{"formula": "CuLuO3", "sg": "Pbcm", "case": "[010]–[001] shear strain: +1.5%", "xc": "DFT-PBEsol", "computed band gap [eV]": 0.69}
{"formula": "AgCoLa2", "sg": "P21/m", "case": "ε_[010] = +0.75%, uniaxial", "xc": "DFT (r2SCAN)", "lattice constant a [Å]": 5.843, "lattice constant b [Å]": 4.580, "lattice constant c [Å]": 8.092, "density [g/cm³]": 7.271, "mean distance to the nearest neighbour [Å]": 2.728, "shortest distance from La to its first shell of neighbours [Å]": 2.576}
{"formula": "L12-ordered CoNi3", "xc": "r2SCAN+rVV10", "spin polarisation near the Fermi level [%]": -81.38, "largest spin moment on one atom [μB]": 1.992, "lab value": "CoNi3 (Fm-3m): ordered moment = 1.9 μB (for Co, neutron diffraction)"}
{"formula": "Cl6Cs2KRh", "sg": "Fm-3m", "case": "in the Cs2AgRhCl6 lattice", "xc": "DFT (r2SCAN)", "median energy of the optical transitions [eV]": 9.590}
{"formula": "Ba2FeO5", "sg": "I4mm", "case": "FM configuration", "xc": "DFT (LDA)", "net moment [μB/atom]": 0.25}
{"formula": "AsGaInP", "sg": "Cm", "case": "ε_[001] = +2%, uniaxial", "xc": "DFT-PBEsol", "energy relative to the unstrained cell [meV/atom]": 2.695, "uniaxial stress, positive in tension [GPa]": 1.846}
{"formula": "CdCu2SeSnTe3", "sg": "P1", "xc": "vdW-DF2", "remark": "doubtful: it includes the strain energy of another functional's geometry", "energy relative to the Cm order [meV/atom]": 1.497}
{"formula": "barium carbide (BaC2)", "sg": "C2/m", "xc": "HSE06+BSE", "binding energy of the lowest direct exciton [eV]": 0.699, "refractive index at 589 nm with excitons": 1.974}
{"formula": "Cd3Mg2SSeTe3", "sg": "C2221", "xc": "r2SCAN+D4", "mean electron mass [m_e]": 0.17}
{"formula": "scandium phosphide (ScP)", "sg": "Fm-3m", "case": "in the GaP lattice", "xc": "DFT-PBEsol", "bulk modulus [GPa]": 148}
{"formula": "As3CdIn2PSn", "sg": "Cm", "case": "Cm-type order, 67% pairs of dissimilar atoms", "xc": "DFT (r2SCAN)", "lattice constant a [Å]": 8.598, "lattice constant b [Å]": 8.589, "lattice constant c [Å]": 7.371, "density [g/cm³]": 5.370, "mean distance to the nearest neighbour [Å]": 2.580}
{"formula": "Ti3NbAl8", "sg": "Cm", "case": "+2% uniaxial strain along [010]", "xc": "DFT (r2SCAN)", "volume [Å³/atom]": 15.9}
{"formula": "Cd2ClSb", "sg": "R3m", "xc": "DFT-PBEsol", "energy of formation [eV/atom]": -0.26}
{"formula": "YSc2Al2N5", "sg": "R3m", "xc": "SevenNet-0 (machine-learned potential)", "bulk modulus [GPa]": 226}
{"formula": "calcite-type indium borate", "sg": "R-3c", "case": "ε_[1-100] = -2%, uniaxial", "xc": "DFT (r2SCAN)", "mean transverse strain [%]": 0.733}
{"formula": "B2FeMo", "sg": "Amm2", "xc": "DFT (r2SCAN)", "net moment [μB/atom]": 0.59}
{"formula": "S2Se6Sn3V", "sg": "P2/m", "xc": "rev-vdW-DF2", "mean distance from the V site to its 6 nearest neighbours [Å]": 2.541}
{"formula": "Ce2H4Se", "sg": "R-3m", "xc": "MACE-MPA-0 (machine-learned potential)", "volume [Å³/atom]": 14.1}
{"formula": "HfLi4Zn", "sg": "F-43m", "xc": "vdW-DF-C09", "volume [Å³/atom]": 15.6}
{"formula": "AgAl7", "sg": "Fm-3m", "xc": "DFT-PBEsol", "volume [Å³/atom]": 16.2}
{"formula": "HfPt2Se3Te3", "sg": "P3m1", "xc": "OFR2", "remark": "doubtful: it includes the strain energy of another functional's geometry", "energy of formation [eV/atom]": -0.57}
{"formula": "hexagonal zinc telluride", "sg": "P63mc", "case": "+3% biaxial strain parallel to (11-20)", "xc": "hybrid DFT (HSE06)", "mean electron mass [m_e]": 0.11, "lab value": "unstrained ZnTe (F-43m): electron mass = 0.13 m_e"}
{"formula": "FeHf2Mn3", "sg": "R-3m", "xc": "DFT-PBEsol", "density of states within about 0.2 eV of the Fermi level [states/eV per atom]": 0.955, "spin polarisation near the Fermi level [%]": 7.05, "largest spin moment on one atom [μB]": 1.465, "magnetocrystalline anisotropy (positive for an easy axis) [meV/atom]": -0.244, "magnetocrystalline anisotropy per volume (positive for an easy axis) [MJ/m³]": -2.894, "orbital moment of the most magnetic element [μB]": 0.053}
{"formula": "Al3AsSb2", "sg": "Cmcm", "xc": "SCAN", "density of states within about 0.4 eV of the Fermi level [states/eV per atom]": 0.311}